First-principles data

Task: estimate the GGA-PBEsol result for orthorhombic Nb2Pt3 in Immm.
Answer: volume 16 Å3/atom

Task: estimate the PET-OMAD-S (machine-learned potential) result for RbAu2PSe4 in I222.
Answer: volume 28 Å3/atom

Q: What does SevenNet-0 (machine-learned potential) give for monoclinic Ag4SiGeTe6 in Cm?
A: The volume is 32 Å3/atom.

Q: What does r²SCAN give for tetragonal SrTiNiAs2 in I-4m2?
A: The volume is 20 Å3/atom.

Q: What does r2SCAN+D4 give for monoclinic AgSi2P3 in Cm?
A: The volume is 19 Å3/atom.

Q: What does r²SCAN give for HfTi3C2N2 in C2/m?
A: The volume is 10 Å3/atom.

Q: What does r²SCAN give for hexagonal NaLi3B4C4 in P-6m2?
A: The volume is 8 Å3/atom.

Task: estimate the r²SCAN result for tetragonal Nb5Mo4 in I4/mmm.
Answer: volume 17 Å3/atom

Q: What does MACE-MPA-0 (machine-learned potential) give for monoclinic Fe10CoPd in C2/m?
A: The volume is 12 Å3/atom.

Task: estimate the r2SCAN+SOC result for orthorhombic dicopper tin trisulfide in Imm2.
Answer: volume 20 Å3/atom
In the lab, Cu2SnS3 (Cc) shows a volume of 20.06 Å³/atom (293 K, diffraction).

Q: What does WC give for orthorhombic Ca2Zn2SO3 in Pmm2?
A: The volume is 14 Å3/atom.

Task: estimate the SCAN+rVV10 result for Mg2MnIBr5 in Cm.
Answer: volume 28 Å3/atom